{"formula": "FeCo2P", "sg": "I-4", "xc": "GGA-PBE", "net magnetic moment μ [μB per atom]": 0.93}
{"formula": "CdIn2Cl4", "sg": "I4/mmm", "xc": "r2SCAN+rVV10", "calculated bandgap energy [eV]": 2.64}
{"formula": "Na2Zn2Si2O7", "sg": "C2", "xc": "r²SCAN", "ρ [g/cm³]": 3.46, "E_compound − E_competing phases [meV per atom]": 33, "E_coh per atom [eV/atom]": 5.02}
{"formula": "ThMn2B6", "sg": "Immm", "xc": "r²SCAN", "modulus of rigidity (G) [GPa]": 203, "Young's modulus E [GPa]": 464}
{"formula": "Ba3Fe4CrO12", "sg": "C2", "xc": "r2SCAN+U", "highest magnetic moment on any atom [Bohr magnetons]": 3.65, "net magnetization [T]": 0.00, "energy of the lowest non-ferromagnetic order relative to the ferromagnetic state [meV per magnetic atom]": -318}
{"formula": "NbCrB4", "sg": "P6/mmm", "xc": "r²SCAN", "highest magnetic moment on any atom [Bohr magnetons]": 2.38, "net magnetization [T]": 0.00, "absolute DOS spin polarization at EF [%]": 0.0, "energy of the lowest non-ferromagnetic order relative to the ferromagnetic state [meV per magnetic atom]": -26}
{"formula": "Sr2Fe2O5", "sg": "Ima2", "xc": "r2SCAN+U fit to orders, Monte Carlo", "Néel temperature from energy mapping [K]": 596, "experiment": "Néel temperature = 700 K (brownmillerite, approximate)"}
{"formula": "Ag2SiP2", "sg": "I-42d", "xc": "HSEsol", "calculated bandgap energy [eV]": 0.42}
{"formula": "Eu2NbMoN4", "sg": "P2/m", "xc": "GGA-PBE", "modulus of rigidity (G) [GPa]": 126, "Young's modulus E [GPa]": 312}
{"formula": "B20 rhodium silicide", "xc": "r²SCAN", "ΔEf [eV/atom]": -0.81, "experiment": "formation enthalpy = -122.17 kJ/mol"}
{"formula": "Li5TiN3", "sg": "Imm2", "xc": "r²SCAN", "net magnetic moment μ [μB per atom]": 0.00}
{"formula": "La3AgCd3Sn2", "sg": "P-62m", "xc": "r²SCAN", "modulus of rigidity (G) [GPa]": 33, "Young's modulus E [GPa]": 83}
{"formula": "CsBiSe2", "sg": "R-3m", "xc": "r²SCAN", "ρ [g/cm³]": 6.05, "E_compound − E_competing phases [meV per atom]": -14, "E_coh per atom [eV/atom]": 2.91}
{"formula": "Rb2PtI2Cl4", "sg": "I4/mmm", "xc": "r2SCAN+rVV10", "ρ [g/cm³]": 4.58, "E_compound − E_competing phases [meV per atom]": 20, "E_coh per atom [eV/atom]": 3.09}
{"formula": "Re3SiAs6", "sg": "Fmm2", "xc": "r2SCAN+rVV10", "ρ [g/cm³]": 10.45, "E_compound − E_competing phases [meV per atom]": 5, "E_coh per atom [eV/atom]": 4.87}
{"formula": "ArAs2", "sg": "P-3m1", "xc": "r2SCAN+D4", "net magnetic moment μ [μB per atom]": 0.00}
{"formula": "TlSnSbSe3", "sg": "P3m1", "xc": "r2SCAN+rVV10", "B0 [GPa]": 44}
{"formula": "LaPtIn4", "sg": "Pmma", "xc": "r²SCAN", "ρ [g/cm³]": 9.08, "E_compound − E_competing phases [meV per atom]": 111, "E_coh per atom [eV/atom]": 3.79, "total DOS at the Fermi energy [per eV per atom]": 0.53}
{"formula": "RhO2H", "sg": "C2/m", "xc": "r²SCAN", "net magnetic moment μ [μB per atom]": 0.00}
{"formula": "Ag2Sr9As2S7", "sg": "R-3m", "xc": "GGA-PBE", "E_compound − E_competing phases [meV per atom]": 22}
{"formula": "actinium oxybromide", "sg": "P4/nmm", "xc": "HSE", "net magnetic moment μ [μB per atom]": 0.00}
{"formula": "cubic strontium iron molybdate", "xc": "GGA-PBE", "cell volume per atom [Å³ per atom]": 12.6, "experiment": "Sr2FeMoO6 (I4/mmm): volume = 12.28 Å³/atom (diffraction)"}
{"formula": "Rb3AcBr6", "sg": "P21/c", "xc": "r2SCAN+rVV10", "cell volume per atom [Å³ per atom]": 40.8}
{"formula": "alpha-manganese sulphate", "xc": "r2SCAN+U, Reuss's bound at 300 K", "B_Reuss at 300 K at the r2SCAN+U level [GPa]": 61}